compound; space group; case; experiment; method; remark; result
SiGe; #51; -; Si0.5Ge0.5 (alloy, amorphous): optical gap = 1.43 eV (film, hydrogenated a-Si,Ge:H, about 50 at.% Ge, magnetron sputtered, Tauc plot); DFT (PBEsol); -; "theoretical widest gap near the Fermi level 0.275 eV; theoretical gap between filled and empty levels 0.275 eV"
SrPbTeO₆; #149; -; -; AM05; -; "theoretical widest gap near the Fermi level 1.891 eV; theoretical gap between filled and empty levels 1.891 eV"
zinc silicate phase II; -; C_O, on 1 of 16 sublattice sites; undoped Zn2SiO4 (willemite, R-3): band gap = 5.4 eV; DFT-LDA; -; "theoretical widest gap near the Fermi level 1.153 eV; theoretical gap between filled and empty levels 0.750 eV"
K₂NaInI₄; #10; -; -; DFT (PBEsol); -; "theoretical widest gap near the Fermi level 2.609 eV; theoretical gap between filled and empty levels 2.609 eV"
Ag₃PS₄ (silver thiophosphate); #31; Sb_P, on 1 of 4 sublattice sites; undoped Ag3PS4 (Pmn21): band gap = 2.43 eV (powder, diffuse reflectance); HSE12; -; "theoretical widest gap near the Fermi level 2.285 eV; theoretical gap between filled and empty levels 2.285 eV"
MgZn₂O₃; #31; Zn_Mg×, supercell of 48 atoms; MgZn2O3 (alloy, P63mc): band gap = 3.99 eV (film, optical transmission); HSE06 hybrid DFT; -; "theoretical widest gap near the Fermi level 2.918 eV; theoretical gap between filled and empty levels 2.918 eV"
tetragonal SiS2; I-42d; Re substituting for Si, 1 in 8; -; DFT (PBEsol); -; "theoretical widest gap near the Fermi level 1.053 eV; theoretical gap between filled and empty levels 0.247 eV"
Mo3Te4; R-3; Hf substituting for Mo, 1 in 12; undoped Mo3Te4 (hR15, R-3): band gap = 0 eV (a metal, no gap); HSE06 hybrid DFT; doubtful: the cell isn't fully relaxed; "theoretical widest gap near the Fermi level 0.287 eV; theoretical gap between filled and empty levels 0.167 eV"
ilmenite-type ZnGeO3; R-3; As substituting for Zn, 1 in 8; -; DFT-LDA; -; "theoretical widest gap near the Fermi level 1.871 eV; theoretical gap between filled and empty levels 0.000 eV"
MnBiS₂Br; #12; -; -; HSE06 hybrid DFT; not the ground state; "theoretical widest gap near the Fermi level 2.181 eV; theoretical gap between filled and empty levels 2.181 eV; largest spin moment on one atom 4.622 μB"
Na4Zr2Ge4SO13; P1; -; -; DSH; -; "theoretical widest gap near the Fermi level 6.519 eV; theoretical gap between filled and empty levels 6.519 eV"
Ba2LaTaO6; R-3; -; -; DSH; -; "theoretical widest gap near the Fermi level 6.204 eV; theoretical gap between filled and empty levels 6.204 eV"
Ga3NAs2; C2221; neutral As vacancy (site 2 of 2), 24-atom cell; -; HSE06 hybrid DFT; -; "theoretical widest gap near the Fermi level 0.255 eV; theoretical gap between filled and empty levels 0.000 eV"
GaAl₃N₄; #9; As_N (site 4 of 4), on 1 of 16 sublattice sites; Al0.75Ga0.25N (alloy, wurtzite, P63mc): band gap = 5.25 eV (film, 300 K, deep-UV photoluminescence); M08-SO; -; "theoretical widest gap near the Fermi level 4.486 eV; theoretical gap between filled and empty levels 4.486 eV"
Ba3WO6; C2/m; Se substituting for O (3-fold site), 1 in 24; -; HISS; -; "theoretical widest gap near the Fermi level 3.983 eV; theoretical gap between filled and empty levels 3.983 eV"
Cd₃Zn₄SSe₆; #8; In_Cd (site 1 of 3), 11.1% In doping; -; HLE16; -; "theoretical widest gap near the Fermi level 1.854 eV; theoretical gap between filled and empty levels 0.000 eV"
KYIn₂Cl₆; #146; Zr_Y, on 1 of 4 sublattice sites; -; HSE06 hybrid DFT; -; "theoretical widest gap near the Fermi level 2.464 eV; theoretical gap between filled and empty levels 1.457 eV; net spin moment of the cell 1 μB; largest spin moment on one atom 0.708 μB"
Li₂SrSe₂; #164; Srᵢ×, supercell of 30 atoms; -; HSE06 hybrid DFT; -; "theoretical widest gap near the Fermi level 3.497 eV; theoretical gap between filled and empty levels 0.000 eV"
NaYO₂ (sodium yttrium oxide); #15; Na_Y× (site 2 of 2), supercell of 32 atoms; -; DFT (PBEsol); -; "theoretical widest gap near the Fermi level 4.297 eV; theoretical gap between filled and empty levels 0.000 eV"
NaZnAsO4; I-4; -; -; HSE06 hybrid DFT; -; "theoretical widest gap near the Fermi level 4.907 eV; theoretical gap between filled and empty levels 4.907 eV"
BaCN2; R-3c; Al substituting for C, 1 in 12; -; HSE06 hybrid DFT; -; "theoretical widest gap near the Fermi level 2.438 eV; theoretical gap between filled and empty levels 0.722 eV; net spin moment of the cell 1 μB; largest spin moment on one atom 0.366 μB"
NaFeO2; Pc; Mn substituting for Fe, 1 in 8; -; r2SCAN meta-GGA; doubtful; theoretical widest gap near the Fermi level 1.062 eV
AlBN₂; #156; Si_B, on 1 of 9 sublattice sites; -; PBE0@PBE; -; "theoretical widest gap near the Fermi level 2.985 eV; theoretical gap between filled and empty levels 2.197 eV; net spin moment of the cell 1 μB; largest spin moment on one atom 0.121 μB"
KCdCO₃F; #188; -; KCdCO3F (P-6m2): optical gap = 5.46 eV (powder, UV-vis diffuse reflectance); evGW@r²SCAN; -; "theoretical widest gap near the Fermi level 6.560 eV; theoretical gap between filled and empty levels 6.560 eV"
Ga₇AlTe₃Se₅; #156; Cl_Se (site 2 of 5), on 1 of 15 sublattice sites; -; HSE06+D3(BJ); doubtful; "theoretical widest gap near the Fermi level 0.682 eV; net spin moment of the cell 1 μB"
BeHg₃S₄; #121; -; -; M06; -; "theoretical widest gap near the Fermi level 2.280 eV; theoretical gap between filled and empty levels 2.280 eV"
YPb2SbO6; C2/m; Sc substituting for Y, 1 in 4; -; DD-r²SCANH; -; "theoretical widest gap near the Fermi level 4.015 eV; theoretical gap between filled and empty levels 4.015 eV"
Sn3Si5; I-42m; As substituting for Sn (site 1 of 2), 1 in 15; -; HSE06 hybrid DFT; -; "theoretical widest gap near the Fermi level 1.019 eV; theoretical gap between filled and empty levels 0.000 eV"
LiCl (lithium chloride); #216; Vac_Li×, supercell of 54 atoms; undoped LiCl (NaCl structure, Fm-3m): band gap = 9.4 eV; HSE06 hybrid DFT; doubtful: the run may have ended in a false, metastable or unconverged electronic or spin state; "theoretical widest gap near the Fermi level 5.344 eV; theoretical gap between filled and empty levels 1.978 eV; largest spin moment on one atom 0.165 μB"
MgZn₂WO₆; #146; Vac_Zn× (3-fold site), supercell of 40 atoms; -; r²SCAN0; -; "theoretical widest gap near the Fermi level 3.110 eV; theoretical gap between filled and empty levels 1.439 eV; net spin moment of the cell 2 μB; largest spin moment on one atom 0.490 μB"
Fr3HCl2; P-3m1; Ba substituting for Fr (next to 3 Cl and 3 H), 1 in 12; -; r²SCAN0; doubtful: the cell, or its vacuum, may be too small for this result; "theoretical widest gap near the Fermi level 3.029 eV; theoretical gap between filled and empty levels 0.896 eV"
sillimanite (Al₂SiO₅); -; substitutional vanadium on the Si site, on 1 of 4 sublattice sites; undoped Al2SiO5 (Pnma): band gap = 9.1 eV (single crystal, XPS valence edge plus core-level electron energy loss onset); DFT (PBEsol); -; "theoretical widest gap near the Fermi level 2.908 eV; theoretical gap between filled and empty levels 0.156 eV"